YbPd2Al3 (P6/mmm): theory against experiment

### Volume
| source | value | notes |
|---|---|---|
| GGA-PBE | 18.01 Å³/atom | calculated |
| r²SCAN | 17.61 Å³/atom | calculated |
| measured | 17.47 Å³/atom | 300 K, diffraction |
| measured | 17.49 Å³/atom | 90 K, diffraction |
| measured | 17.38 Å³/atom | 140 K, diffraction |